Calculated properties

HSE06 predicts that Tl4SiO4 (I41/a) has a calculated E_g of 3.40 eV. r2SCAN+rVV10 gives tetragonal lanthanum palladium antimonide (La₂PdSb₂) (P4̄m2) a calculated E_g of 0.00 eV. r2SCAN+rVV10 predicts that tetragonal boron trioxide (P4₁2₁2) has a calculated E_g of 6.97 eV. Experiment gives B2O3 (α, hexagonal, P3121) a band gap of 9.0 eV. HSE06 gives Li2TiWO6 (Pc) a calculated E_g of 4.21 eV. DD-r2SCANH with spin-orbit coupling predicts that fluorite-type strontium chloride has a calculated E_g of 8.45 eV. In experiments on SrCl2 (Fm-3m), the band gap is 7.5 eV (Cl K and L2). HSE06 gives tetragonal lithium copper vanadium sulfide (LiCu₂VS₄) (P4̄2m) a calculated E_g of 1.94 eV. PBE predicts that LiCuMgTe2 (P3m1) has a calculated E_g of 0.77 eV. HSE06 predicts that Li2CeN2 (P-3m1) has a calculated E_g of 2.71 eV.